Task: estimate the PBEsol result for BaPbHfZrO₆ in Pmmm (-1% [010] uniaxial strain) (remark: doubtful).
Answer: electron band mass 0.62 m_e

Task: estimate the PET-OMAD-S (machine-learned potential) result for Cr3Si in Pm-3n (-3.6% biaxial strain in the (111) plane).
Answer: average volume per atom 10.6 Å3/atom
Measurements on unstrained Cr3Si (Pm-3n) find a volume of 11.81 Å³/atom (diffraction).